Computed values

1. tetragonal LaGa6Al (space group #123): GGA-PBEsol resistivity at 300 K 20 μΩ cm
2. orthorhombic HfTaCN (space group #51): GGA-PBEsol resistivity at 300 K 26 μΩ cm
3. tetragonal TaAgAl (space group #107): r²SCAN resistivity at 300 K 28 μΩ cm
4. PtNiB2 (space group Pmn21): r²SCAN resistivity at 300 K 36 μΩ cm
5. rhombohedral LaHfP2 (space group #166), in the SrHfP2 lattice: GGA-PBEsol resistivity at 300 K 19 μΩ cm
6. orthorhombic HfZr2N2 (space group #71): r²SCAN resistivity at 300 K 40 μΩ cm
7. ScTaTi2P2 (space group I4mm): r²SCAN resistivity at 300 K 28 μΩ cm
8. trigonal CaLaIrCu (space group #156): r²SCAN resistivity at 300 K 35 μΩ cm
9. orthorhombic HfTaN (space group #31): GGA-PBEsol resistivity at 300 K 31 μΩ cm
10. AgCuAl2 (space group I4/mmm), on the lattice of AgCuZn2: GGA-PBEsol resistivity at 300 K 8 μΩ cm
11. tetragonal TaRu2Cu (space group #119): GGA-PBEsol (remark: doubtful) resistivity at 300 K 95 μΩ cm
12. rhombohedral La2CCl (space group #166): r²SCAN resistivity at 300 K 47 μΩ cm
13. MgYIr4 (space group F-43m): GGA-PBEsol (remark: doubtful) resistivity at 300 K 174 μΩ cm
14. trigonal Ta2Nb2CN (space group #164): GGA-PBEsol resistivity at 300 K 19 μΩ cm
15. cubic WRh3 (space group #221): r²SCAN resistivity at 300 K 18 μΩ cm
16. cubic MgPd2Ag (space group #225): r²SCAN resistivity at 300 K 3 μΩ cm
17. tetragonal SrAlSi (space group #129), in the CaAlSi lattice: r²SCAN resistivity at 300 K 34 μΩ cm
18. SrCu2Al3 (space group P6/mmm): GGA-PBEsol resistivity at 300 K 10 μΩ cm
19. tetragonal Nb3Cu2 (space group #139), in the V3Cu2 lattice: r²SCAN resistivity at 300 K 16 μΩ cm
20. trigonal In2AlNSb2 (space group #156), at 2 GPa: r²SCAN (remark: doubtful) resistivity at 300 K 91 μΩ cm
21. hexagonal Nb4SiC2P (space group #187): r²SCAN resistivity at 300 K 24 μΩ cm
22. tetragonal Y2RuZn (space group #123): GGA-PBEsol resistivity at 300 K 19 μΩ cm
23. trigonal HfTi5C6 (space group #164): r²SCAN resistivity at 300 K 14 μΩ cm
24. cubic NiGe (space group #198): r²SCAN (remark: doubtful) resistivity at 300 K 51 μΩ cm [experiment: NiGe (Pnma): resistivity 14.6 μΩ cm (film, 73 nm, 295 K)]
25. NbTa2W3 (space group Cmm2): GGA-PBEsol resistivity at 300 K 11 μΩ cm
26. hexagonal Zr4B2TeSe (space group #187), in the Zr4C2TeSe lattice: r²SCAN resistivity at 300 K 35 μΩ cm
27. hexagonal LaAgCuAl3 (space group #187): GGA-PBEsol resistivity at 300 K 19 μΩ cm
28. tetragonal Sc4P3Se (space group #139): r²SCAN resistivity at 300 K 15 μΩ cm
29. tetragonal Hf3ZrPd2 (space group #99): r²SCAN resistivity at 300 K 21 μΩ cm
30. Ru2Pt (space group I4/mmm): GGA-PBEsol resistivity at 300 K 8 μΩ cm
31. hexagonal LaPtP (space group #194): r²SCAN resistivity at 300 K 41 μΩ cm
32. L11 PtCu (space group #166): GGA-PBEsol resistivity at 300 K 3 μΩ cm